DFT results

Task: estimate the PBE-1/2 on F 2p result for cubic F6Rb2Si [#225] (shells: F 2p).
Answer: excess of the least direct gap over the band gap in PBE-1/2 on F 2p 0.00 eV

Q: What does DFT-HSE06 give for Cs2ScGaBr6 [Fm-3m]?
A: The calculated band gap is 3.3 eV.

Q: What does DFT-r2SCAN give for CaGdZr3N5 [R3m]?
A: The shear modulus is 145 GPa and the Young's modulus is 351 GPa.

Task: estimate the r2SCAN+U result for cubic O4TiV2 [#227].
Answer: volume 11 Å³/atom

Q: What does DFT-r2SCAN give for orthorhombic SeSn [#59]?
A: The volume is 28 Å³/atom.
When SeSn (Fm-3m) is measured, the volume is 27.27 Å³/atom (diffraction).

Q: What does DFT-r2SCAN give for rhombohedral As4Rh4Sr3 [#146]?
A: The net moment is 0.0 μB/atom.

Task: estimate the DFT-HSE06 result for orthorhombic O2Sn [#44].
Answer: calculated band gap 1.5 eV
As measured, O2Sn (rutile, P42/mnm) has a band gap of 3.7 eV (0 K).

Q: What does r2SCAN+U+rVV10 give for NaMn2O3(OH) [Pc]?
A: The net moment is 0.0 μB/atom.

Task: estimate the DFT-r2SCAN result for tetragonal Ge2Ir2K [#139].
Answer: shear modulus 45 GPa and Young's modulus 106 GPa

Task: estimate the DFT-r2SCAN result for Ba2ZnO2Cl2 [I4/mmm].
Answer: net moment 0.0 μB/atom

Q: What does r2SCAN+rVV10 give for NaInSe2 [R-3m]?
A: The net moment is 0.0 μB/atom.

Q: What does DFT-PBE give for Heusler AlNi2Ta?
A: The bulk modulus is 193 GPa.